DFT results

K2NiF4-type Ba₂PbO₄
functional: r2SCAN+rVV10
calculated E_g: 1.78 eV
experiment: band gap = 1.7 eV (tetragonal, powder)